GGA-PBEsol gives VTaS4 [P2/c] a volume of 17 Å³ per atom.
In the lab, C5H14ClN3 (P21/c) at ambient pressure shows a volume of 8.96 Å³/atom (143 K, diffraction). r2SCAN+D3(BJ) gives C$_5$H$_{14}$ClN$_3$ [P2$_1$/c, No. 14] (under an applied pressure of 6 GPa) a volume of 7 Å³ per atom.
Experiment gives unstrained K4OBr2 (I4/mmm) a volume of 31.25 Å³/atom (diffraction). GGA-PBEsol gives anti-K2NiF4-type K$_4$OBr$_2$ ([110] axis strained uniaxially by +1%) a volume of 31 Å³ per atom.
HSE predicts that SbIn$_3$S$_4$Te$_2$ [Cm, No. 8] ([001] axis strained uniaxially by +0.8%) has a volume of 33 Å³ per atom.
GGA-PBEsol gives Mg$_2$ZnAl [Amm2, No. 38] a volume of 19 Å³ per atom.
In the lab, unstrained SiO2 (P3121) shows a volume of 12.58 Å³/atom (diffraction). non-SCC DFTB (tight binding) predicts that silica (SiO$_2$) [P6$_3$22, No. 182] ([11$\bar{2}$0] axis strained uniaxially by -1.6%) has a volume of 14 Å³ per atom.
r²SCAN gives WCr$_4$Al [F$\bar{4}$3m, No. 216] a volume of 13 Å³ per atom.
Measurements on unstrained UMn2Ge2 (I4/mmm) find a volume of 17.12 Å³/atom (diffraction). r²SCAN predicts that UMn$_2$Ge$_2$ [I4/mmm, No. 139] (biaxially strained by +2.4% in the (001) plane) (remark: doubtful) has a volume of 19 Å³ per atom.